DFT results

Formula & Space group & Case & Theory & Result & experiment \\
\hline
sinoite (Si$_2$ON$_2$) & - & - & BLYP & a 8.989 Å; b 5.581 Å; lattice parameter c 4.931 Å & a = 8.843, b = 5.473, c = 4.835 Å (on the paper's own axes) \\
Cs$_5$P$_5$Se$_{12}$ & P$\bar{4}$ & - & rev-vdW-DF2 & theoretical minimum direct band gap 1.39 eV & optical gap 2.17 eV (approximate, absorption edge) \\
fluorite ThO$_2$ & - & at the r2SCAN geometry & G0W0 from r2SCAN, plus r2SCAN's shift by spin-orbit coupling & theoretical minimum direct band gap 7.12 eV & band gap 5.4 eV (fluorite (cubic), single crystal, spectroscopic ellipsometry) \\
geikielite (TiMgO$_3$) & R$\bar{3}$ & - & LDA & effective isotropic shear modulus μ 94.8 GPa; Young's modulus (isotropic average) 243 GPa; aggregate Poisson's ratio 0.284; C11 351 GPa; C12 156 GPa; C13 102 GPa & - \\
CoSb$_3$ & Im$\bar{3}$ & at the r2SCAN geometry & HSE06 & theoretical E$_g$ 0.8 eV & band gap 0.23 eV (skutterudite) \\
vulcanite CuTe & Pmmn & - & MS2 & V/N 23 Å^3/atom & volume 21.37 Å³/atom (diffraction) \\
Al$_4$BaSe$_7$ & Pc & - & r2SCAN-L & V/N 27 Å^3/atom & volume 25.32 Å³/atom (93 K, diffraction) \\
NaCl-type KBr & - & - & PBE0 & effective isotropic shear modulus μ 7.97 GPa; Young's modulus (isotropic average) 20.2 GPa; aggregate Poisson's ratio 0.265; C11 32.7 GPa; C12 5.1 GPa; C13 5.1 GPa & shear modulus 7.94 GPa (rock salt, 293 K, Hill average of single-crystal constants, resonance), Young's modulus 27 GPa, Poisson's ratio 0.276 (rock salt, single crystal, 300 K, Hill average of single-crystal constants, ultrasonic pulse), C11 34.5 GPa (NaCl type, single crystal, 298 K), C12 5.8 GPa (cubic, single crystal, 298 K) \\